## LuTaO4 (P2/c)
hybrid DFT (HSE06) results
net magnetic moment μ: 0.00 μB/atom

## sodium scandium sulfide (NaScS₂) (Fd-3m)
DFT (r2SCAN) results
calculated energy band gap: 1.90 eV

## KNa₂PS₄ (I-42m)
r²SCAN+rVV10 results
volume per atom: 24.4 Å3/atom

## actinium cobalt chromium oxide (Ac₂CoCrO₆) (R-3)
r²SCAN+U results
highest magnetic moment on any atom: 2.40 Bohr magnetons
saturation magnetisation μ_0M_s: 0.29 T
energy gain of the FM state over the most stable alternative spin configuration: 32 meV per magnetic atom

## Cs2MnSnTe4 (I-42m)
DFT (r2SCAN) results
volume per atom: 39.9 Å3/atom
expt.: Cs2MnSnTe4 (Fddd): volume = 41.67 Å³/atom (diffraction)

## CsH (P63/mmc)
r²SCAN+rVV10 results
heat of formation: -0.29 eV/atom
expt.: CsH (NaCl type, Fm-3m): formation enthalpy = -49.8 kJ/mol, or -0.258 eV/atom (298 K)

## iron chloride (Fe₅Cl₁₄) (P-1)
r²SCAN+rVV10 results
heat of formation: -1.15 eV/atom

## lithium manganese tantalum oxide (Li₃MnTaO₅) (P-1)
r²SCAN+U results
ρ: 5.68 g/cc

## thallium monofluoride (Cmcm)
DFT (PBE) results
ρ: 7.61 g/cc
cohesive energy: 3.30 eV/atom
expt.: TlF (Pbcm): density = 8.36 g/cm³ (293 K), cohesive energy = 582 kJ/mol (heats of formation)

## CrGeS₃ (R-3)
DFT (PBE) results
volume per atom: 22.4 Å3/atom

## barium zinc phosphide (Ba₂ZnP₂) (Ibam)
rev-vdW-DF2 results
calculated direct band gap: 0.75 eV

## LuPaRh₂ intermetallic (P2₁/c)
DFT (r2SCAN) results
heat of formation: -0.92 eV/atom